Q: What does LDA give for AlTe (R-3m)?
A: The calculated direct band gap is 1.293 eV.

Task: estimate the r²SCAN0 result for Pb7SnS8 (Fm-3m).
Answer: calculated direct band gap 1.119 eV

Task: estimate the PET-OMat-S (machine-learned potential) result for Ta4AsP3 (Cm).
Answer: atomic volume 16.3 Å3/atom

Task: estimate the PET-MAD-S 1.6 (machine-learned potential) result for Ca3 Ga1 N3 (P4/mmm) (remark: without LO-TO splitting).
Answer: highest Γ-point phonon frequency 843 cm-1

Q: What does GGA-PBEsol give for Al2 Ga2 Se5 Te1 (P1)?
A: The static dielectric constant κ is 11.1.

Q: What does r²SCAN give for ilmenite-type magnesium metagermanate (R$\bar{3}$) (-3% equibiaxial strain in (10$\bar{1}$0))?
A: The E$_{strain}$ is 20.83 meV atom⁻¹ and the average of the two in-plane principal stresses (tension taken as positive) is -11.88 GPa.

Task: estimate the GGA-PBEsol result for Al1 Mo3 Nb3 Ni1 (Pmm2) (remark: without LO-TO splitting).
Answer: highest Γ-point phonon frequency 349 cm-1

Q: What does PBEsol+D3 give for MgTe (F-43m)?
A: The calculated bandgap energy is 2.32 eV.
In experiments on it, the band gap is 3.5 eV (quoted in the Experimental column of Table 1).

Task: estimate the SOGGA11 result for IrSnTe (P21/c) (on the lattice of IrSnSe) (remark: doubtful: the gap is so narrow that the bands may be crossed or inverted).
Answer: calculated bandgap energy 0.14 eV

Task: estimate the PET-OMat-S (machine-learned potential) result for Pb1 Pt3 Sn2 (R32).
Answer: lowest Γ-point phonon frequency excluding acoustic modes (imaginary reported as negative) 46.76 cm-1

Q: What does optB88-vdW give for As1 Bi1 Ca2 K2 (P4mm) (+1.5% (001) biaxial strain, out-of-plane dimension fixed)?
A: The calculated direct band gap is 1.026 eV.

Q: What does r²SCAN give for Ba2 O5 Y2 (Ima2)?
A: The calculated bandgap energy is 3.11 eV.

Task: estimate the HSE result for Al5 Ru1 (P2/m) (remark: doubtful: it includes the strain energy of another functional's geometry).
Answer: ΔH$_{f}$ -0.31 eV per atom

Q: What does GGA-PBEsol give for CaMgPH (P4/nmm)?
A: The atomic volume is 16.9 Å3/atom.

Task: estimate the GGA-PBEsol result for C5 Si4 Sn1 (I$\bar{4}$m2).
Answer: bulk modulus B 202 GPa

Q: What does PET-OMat-S (machine-learned potential) give for Ga2 Li2 Se1 Te3 (C2)?
A: The bulk modulus B is 29 GPa.

Q: What does GGA-PBEsol give for beta1-Cu3Al (Fm-3m) (+1.5% uniaxial strain along [111], other dimensions held)?
A: The calculated bandgap energy is 0.00 eV.

Task: estimate the r²SCAN+D3(BJ) result for Bi2 Na2 O2 S1 Se1 (P4mm) (remark: without LO-TO splitting).
Answer: highest Γ-point phonon frequency 456 cm-1

Q: What does AK13 give for Ba1 Mg1 O2 (P4/nmm)?
A: The electron effective mass is 0.63 m₀.

Task: estimate the r²SCAN result for RuIn3 (P42/mnm) (+1.2% biaxial strain in the (110) plane) (remark: without LO-TO splitting).
Answer: highest Γ-point phonon frequency 250 cm-1

Q: What does optB88-vdW give for Ag1 C2 Rb1 (P4/mmm) (same cell size and shape as KAgC$_{2}$)?
A: The calculated direct band gap is 2.557 eV.

Q: What does SevenNet-l3i5 (machine-learned potential) give for Ti2Ni2GeSi (R3m)?
A: The lowest Γ-point phonon frequency excluding acoustic modes (imaginary reported as negative) is 73.43 cm-1.

Task: estimate the vdW-DF-cx result for Cu2 In1 P1 Se4 (I$\bar{4}$2m).
Answer: lowest Γ-point phonon frequency excluding acoustic modes (imaginary reported as negative) 17.26 cm-1

Q: What does PET-OMat-S (machine-learned potential) give for As2 Sr2 Zn1 (P3m1) (remark: without LO-TO splitting)?
A: The highest Γ-point phonon frequency is 170 cm-1.